Computed values

skutterudite iridium triarsenide by OFR2 -> atomic volume 19.1 Å^3/atom; vs measured: volume 18.97 Å³/atom (diffraction)
lithium perchlorate (Pnma, no. 62) by r²SCAN+D3 -> theoretical energy gap 7.08 eV